eulytite-type Bi4Ge3O12: calculated and measured properties

### Electronic dielectric constant
| source | value | notes |
|---|---|---|
| DFT (LDA) | 4.7 | calculated |
| r2SCAN+D3 | 4.24 | calculated |
| DFT-HSE06 | 3.87 | calculated |
| DFT-PBEsol | 4.68 | calculated |
| revPBE | 4.4 | calculated |
| revPBE+D3 | 4.65 | calculated |
| r2SCAN shifted to the HSE06 gap | 4.05 | calculated |
| DFT-PBE | 4.53 | calculated |
| B3LYP | 3.85 | calculated |
| r2SCAN0 | 3.74 | calculated |
| PBE0 | 3.86 | calculated |
| BLYP | 4.41 | calculated |
| r2SCAN, on the r2SCAN+rVV10 structure | 4.26 | calculated |
| DFT-r2SCAN | 4.2 | calculated |
| lab | 4.33 | at room temperature, by infrared reflectivity, on a single crystal |
| lab | 4.335 | cubic eulytite, single crystal, 300 K, IR reflectivity |

### Density
| source | value | notes |
|---|---|---|
| r2SCANh | 7.09 g/cm³ | calculated |
| DFT-HSE06 | 6.94 g/cm³ | calculated |
| r2SCAN+rVV10 | 7.22 g/cm³ | calculated |
| DFT-PBEsol | 7.15 g/cm³ | calculated |
| DFT-r2SCAN | 7.06 g/cm³ | calculated |
| lab | 7.1 g/cm³ | single crystal |
| lab | 7.13 g/cm³ | undoped |
| lab | 7.12 g/cm³ | - |

### Static dielectric constant
| source | value | notes |
|---|---|---|
| r2SCANh | 14.7 | calculated |
| DFT-HSE06 | 14.1 | calculated |
| DFT-PBE | 16.5 | calculated |
| r2SCAN0 | 13.8 | calculated |
| HSE06+D3 | 14.7 | calculated |
| PBE0 | 14.1 | calculated |
| DFT (LDA) | 16.2 | calculated |
| r2SCAN+D4 | 15.6 | calculated |
| HSEsol | 14.4 | calculated |
| r2SCAN+rVV10 | 15.7 | calculated |
| RPBE | 15.8 | calculated |
| B3LYP | 14.1 | calculated |
| DFT-PBEsol | 16.6 | calculated |
| DFT-r2SCAN | 15.5 | calculated |
| lab | 16 | eulytine, single crystal |
| lab | 16.3 | - |
| lab | 16.4 | single crystal, dielectric measurement versus frequency |

### Band gap
| source | value | notes |
|---|---|---|
| DFT-HSE06 | 4.97 eV | calculated |
| AM05 | 3.64 eV | calculated |
| G0W0@r2SCAN, on the r2SCAN structure | 5.63 eV | calculated |
| HSE06, on the r2SCAN structure | 4.94 eV | calculated |
| CAM-B3LYP, on the r2SCAN structure | 7.92 eV | calculated |
| G0W0 with spin-orbit coupling | 5.17 eV | calculated |
| PBE0 | 5.71 eV | calculated |
| DFT-PBEsol | 3.56 eV | calculated |
| B3LYP, on the r2SCAN structure | 5.34 eV | calculated |
| DFT (LDA) | 3.63 eV | calculated |
| DFT-PBE | 3.51 eV | calculated |
| vdW-DF2 | 3.26 eV | calculated |
| BEEF-vdW | 3.57 eV | calculated |
| r2SCAN+rVV10 | 4.16 eV | calculated |
| lab | 4.1 eV | eulytite, 298 K, approximate value |

### Grüneisen parameter at 300 K
| source | value | notes |
|---|---|---|
| DFT-r2SCAN | 0.57 | calculated |
| lab | 1.18 | 298 K |

### C12
| source | value | notes |
|---|---|---|
| DFT-PBE | 18.8 GPa | calculated |
| revTPSS | 22.9 GPa | calculated |
| revPBE+D3 | 24.8 GPa | calculated |
| PBE0 | 19.6 GPa | calculated |
| DFT-r2SCAN | 25.9 GPa | calculated |
| DFT-HSE06 | 20 GPa | calculated |
| SCAN | 28.7 GPa | calculated |
| rVV10 | 28.1 GPa | calculated |
| optB88-vdW | 27.2 GPa | calculated |
| DFT (LDA) | 31.8 GPa | calculated |
| BLYP | 15.2 GPa | calculated |
| DFT-PBEsol | 25.4 GPa | calculated |
| vdW-DF2 | 23.2 GPa | calculated |
| r2SCAN+D4 | 28.6 GPa | calculated |
| lab | 27 GPa | single crystal, 298 K |

### C11
| source | value | notes |
|---|---|---|
| PBE0 | 109 GPa | calculated |
| DFT-r2SCAN | 120 GPa | calculated |
| DFT-PBE | 100 GPa | calculated |
| BEEF-vdW | 99.4 GPa | calculated |
| r2SCANh | 122 GPa | calculated |
| DFT-PBEsol | 117 GPa | calculated |
| revPBE | 84.1 GPa | calculated |
| revTPSS | 112 GPa | calculated |
| r2SCAN+D4 | 127 GPa | calculated |
| rVV10 | 118 GPa | calculated |
| DFT (LDA) | 133 GPa | calculated |
| optB88-vdW | 119 GPa | calculated |
| LAK | 122 GPa | calculated |
| DFT-HSE06 | 109 GPa | calculated |
| lab | 115.8 GPa | single crystal, 298 K |

### Highest zone-center phonon (calculated without LO-TO splitting)
| source | value | notes |
|---|---|---|
| DFT-r2SCAN | 814 cm⁻¹ | calculated |
| r2SCANh | 833 cm⁻¹ | calculated |
| lab | 816 cm⁻¹ | cubic eulytite, single crystal, 300 K, polarized Raman |

### Volume
| source | value | notes |
|---|---|---|
| DFT (LDA) | 14.63 Å³/atom | calculated |
| LAK | 16.02 Å³/atom | calculated |
| vdW-DF-cx | 15.18 Å³/atom | calculated |
| PBE0 | 15.68 Å³/atom | calculated |
| revPBE+D3 | 15.43 Å³/atom | calculated |
| r2SCAN0 | 15.26 Å³/atom | calculated |
| DFT-r2SCAN | 15.42 Å³/atom | calculated |
| rev-vdW-DF2 | 15.48 Å³/atom | calculated |
| revPBE | 16.82 Å³/atom | calculated |
| r2SCAN+rVV10 | 15.09 Å³/atom | calculated |
| MS2 | 15.27 Å³/atom | calculated |
| DFT-PBEsol | 15.23 Å³/atom | calculated |
| DFT-PBE | 16.13 Å³/atom | calculated |
| DFT-HSE06 | 15.7 Å³/atom | calculated |
| lab | 15.22 Å³/atom | diffraction |
| lab | 15.34 Å³/atom | diffraction |

### Thermal expansion at 300 K
| source | value | notes |
|---|---|---|
| DFT-r2SCAN | 7.1 10⁻⁶/K | calculated |
| lab | 7 10⁻⁶/K | - |
| lab | 7.15 10⁻⁶/K | eulytine, single crystal |